DFT results

chalcopyrite BeSnAs$_{2}$ / rev-vdW-DF2 / volume per atom: 22 Å^3/atom
hexagonal Lu$_{5}$Ge$_{3}$ [P6$_{3}$/mcm, #193] / DFT-r2SCAN / volume per atom: 23 Å^3/atom
monoclinic Cs$_{8}$Cd$_{7}$In$_{8}$WF$_{48}$ [Cm, #8] / DFT-r2SCAN / volume per atom: 18 Å^3/atom
rhombohedral Mg$_{7}$Ge(CO$_{3}$)$_{8}$ [R$\bar{3}$, #148], no spin / r²SCAN+U / volume per atom: 10 Å^3/atom
CeAu4Zn2 [No. 139] / DFT-r2SCAN / volume per atom: 19 Å^3/atom
orthorhombic Rb$_{2}$CuTaS$_{4}$ [Fddd, #70] / r²SCAN+rVV10 / volume per atom: 27 Å^3/atom; vs expt.: volume 28.19 Å³/atom (diffraction)
Ca3Au4Ga7 [Immm] / DFT-r2SCAN / volume per atom: 20 Å^3/atom
tetragonal LiTb$_{2}$Pd$_{5}$ [I4/mmm, #139] / DFT-r2SCAN / volume per atom: 17 Å^3/atom
tetragonal Sr$_{5}$Ge$_{3}$ [I4/mcm, #140] / DFT-r2SCAN / volume per atom: 33 Å^3/atom; vs expt.: volume 32.61 Å³/atom (298 K, diffraction)
hexagonal Y$_{6}$MnTe$_{2}$ [P$\bar{6}$2m, #189] / DFT-r2SCAN / volume per atom: 28 Å^3/atom
CaSb2Te4 [R-3m] / DFT-HSE06 / volume per atom: 35 Å^3/atom
tetragonal MgZnTe$_{2}$ [P$\bar{4}$m2, #115] / DFT-HSE06 / volume per atom: 31 Å^3/atom
cubic HfOS [P2$_{1}$3, #198] / DFT-r2SCAN / volume per atom: 15 Å^3/atom
triclinic Gd$_{8}$GaAl$_{7}$O$_{24}$ [P$\bar{1}$, #2] / DFT-r2SCAN / volume per atom: 10 Å^3/atom
monoclinic Ba$_{16}$Mn$_{7}$ZrO$_{32}$ [C2/m, #12] / r²SCAN+U / volume per atom: 15 Å^3/atom
tetragonal Ag$_{2}$BeSiSe$_{4}$ [I$\bar{4}$, #82] / DFT-r2SCAN / volume per atom: 22 Å^3/atom